Task: estimate the r²SCAN result for Rb2O8IBr in I-4m2 (at 5 GPa).
Answer: volume per atom 16.6 A^3/atom

Task: estimate the HSE12 result for Bi2 Cu3 K1 Rb2 in No. 166 (on the lattice of Rb2KCu3Sb2).
Answer: calculated smallest valence-to-conduction band gap at the same k-point 1.995 eV and median energy of optical excitations 3.699 eV

Task: estimate the EAM (force field) result for FePt3Pd12 in P4/mmm.
Answer: volume per atom 14.5 A^3/atom

Experimentally, C20H8S2 (P21/c) has a volume of 10.75 Å³/atom (173 K, diffraction).
Task: estimate the r2SCAN+D3(BJ) result for C20H8S2 in No. 14.
Answer: volume per atom 10.5 A^3/atom

Task: estimate the MACE-MPA-0+D3(BJ) (machine-learned potential) result for ordered Sr0.5Ca1.5Si0.5Ge0.5 in No. 1.
Answer: compression modulus 39 GPa

Q: What does GGA-PBEsol give for P1 Sc3 Se2 in No. 15 (on the lattice of Sc3PS2)?
A: The electronic density of states near the Fermi level (within about 0.4 eV) is 0.386 states/eV per atom.

Q: What does MACE-MPA-0 (machine-learned potential) give for B3 Ga2 N1 P4 in No. 160 (remark: doubtful: it relaxed to a cell whose proportions differ from the given one's by over 8%)?
A: The ΔH_f is 0.02 eV atom⁻¹.

Task: estimate the GGA-PBEsol result for ZnCdVN3 in Cm.
Answer: reciprocal of the direction-averaged inverse hole effective mass 1.121 m₀ and median energy of optical excitations 4.145 eV

Q: What does r2SCAN+D3(BJ) give for N1 Sr2 in No. 166 (remark: without LO-TO splitting)?
A: The highest Γ-point phonon frequency is 375 cm^-1.

Q: What does rev-vdW-DF2 give for Pb3Ni2O5 in Cmmm?
A: The electronic density of states near the Fermi level (within about 0.2 eV) is 0.555 states/eV per atom and the maximum local spin moment is 0.234 Bohr magnetons.

Q: What does MACE-MPA-0 (machine-learned potential) give for Na1 O1 S2 V2 in No. 123?
A: The highest Gamma-point phonon wavenumber of the calculated cell is 478.5 cm^-1.

Task: estimate the HSE06+D3(BJ) result for ScHSSe in Cmc21 (+2% biaxial strain in the (010) plane).
Answer: calculated bandgap energy 2.06 eV